Simulation summary

Experiment gives BiTeCl (P63mc) a = 4.245, c = 12.399 Å (hexagonal layered low-pressure phase, single crystal, single-crystal XRD). With r2SCAN+rVV10, we obtain for hexagonal BiTeCl (space group P6_3mc) a cell parameter a of 4.257 Å and a c of 12.628 Å.